Calculated properties

According to HSE06+D3, trigonal ordered In₀.₅Ga₀.₅Se in P3m1 (+1.5% shear strain between [11-20] and [0001]) has a lowest Γ-point phonon frequency excluding acoustic modes (imaginary reported as negative) of 12.94 1/cm.
At the HSE06 level, tetragonal Cu₂NiPt in I4/mmm shows a calculated energy gap of 0.00 eV.
At the M11 level, monoclinic AlIn₂YN₄ in Pm shows a calculated energy gap of 7.24 eV.
At the r²SCAN level, trigonal Ca₂BaBr₆ in P3̄1m (+1.2% uniaxial strain along [0001]) shows a strain energy per atom of 0.213 meV atom⁻¹ and a uniaxial tensile stress (negative in compression) of 0.154 GPa.
At the HSE06 level, tetragonal Na₂RbSbO₄ in I4̄2m (+1% biaxial strain in the (001) plane) shows a calculated lowest direct band-gap energy E_dir of 4.446 eV.
At the r2SCAN+rVV10 level, ZrHf2SSe5 in P3m1 shows a conduction-band effective mass of 0.52 m0.
At the PET-OMat-S+D3(BJ) (machine-learned potential) level, orthorhombic InSbS₃ in Cmc2₁ (-2.4% uniaxial strain along [010]) shows a mean atomic volume of 23.0 A^3/atom.
At the r²SCAN level, CsRbH4N2 in Pm (-1.5% biaxial strain in the (001) plane) shows a calculated energy gap of 2.52 eV.
According to DD-RSH-CAM, 2H-SnS₂ (+2.4% uniaxial strain along [11-20]) has a calculated lowest direct band-gap energy E_dir of 2.830 eV. In the lab, unstrained SnS2 (CdI2 type (C6), P-3m1) shows a smallest direct gap of 2.88 eV (direct transition, optical absorption).
At the PBEsol level, tetragonal NiPtSi in P4₂/mmc shows a mean atomic volume of 13.8 A^3/atom.
According to HSE06+D3(BJ), rhombohedral TaSe₂ in R3̄m (-2.25% uniaxial strain along [11-20]) has a calculated energy gap of 0.00 eV. In the lab, unstrained TaSe2 (P63/mmc) shows a band gap of 0 eV (a metal, no gap).
At the HSE06 level, titanite-type CaGe₂O₅ in C2/c shows a mean atomic volume of 11.4 A^3/atom. Experiment gives CaGe2O5 (P1) a volume of 11.28 Å³/atom (diffraction).
At the HSE06 level, monoclinic ZnCd₂MgS₂O₂ in Pm shows a density of 4.718 g/cc, an average nearest-neighbour interatomic distance of 2.136 Å, an a-axis lattice constant of 5.811 Å, a lattice constant b of 3.837 Å, a c of 6.482 Å and a cell angle beta (conventional cell) of 90.32 degrees.
According to AM05, ScAlPAs in R3m (+1% biaxial strain in the (11-20) plane) has a calculated lowest direct band-gap energy E_dir of 1.402 eV.
At the PBEsol level, rhombohedral NiAlPr₂O₆ in R3̄ (remark: doubtful: the cell and its end members may not have kept one structure) shows a PrNiO₃–PrAlO₃ mixing energy (R3̄c endmembers as reference) of 33.26 meV atom⁻¹.
At the HSE06 level, tetragonal ordered Mg₁.₅Zn₀.₅Ag in P4/mmm (remark: without LO-TO splitting) shows a top zone-centre optical mode of 233 1/cm.
According to PBEsol, rhombohedral InHgSbSe in R3m has a G_Hill of 17.30 GPa, a Hill-averaged Young's modulus of 45.92 GPa, a C11 of 69.54 GPa, a C12 of 31.04 GPa, a C13 of 29.36 GPa and a C33 of 80.19 GPa.
According to PBEsol, trigonal LuSc₃O₆ in P3m1 has a static ε_r of 25.6.
According to HSE06, orthorhombic HgCs₂ClBr₃ in Immm has a calculated lowest direct band-gap energy E_dir of 3.115 eV.
At the r²SCAN level, tetragonal Ca₃SbBr₂Cl in P4/mmm shows a mean atomic volume of 31.7 A^3/atom.
At the GW (G0W0 from HSE06) level, cubic AlCoMnTa in F4̄3m shows a calculated energy gap of 0.70 eV.
At the r²SCAN level, monoclinic BeCd₂MgSe₄ in Pm (remark: without LO-TO splitting) shows a top zone-centre optical mode of 463 1/cm.
At the HSE06 level, BaPt2BAs in I4mm shows a calculated energy gap of 0.00 eV.
According to r2SCAN+D3(BJ), orthorhombic SiC in Cmmm (+2.25% shear strain between [010] and [100]) has an average nearest-neighbour interatomic distance of 1.620 Å, a shortest C–X distance (X in the first shell) of 1.370 Å and a maximum first-shell bond length around carbon of 1.370 Å.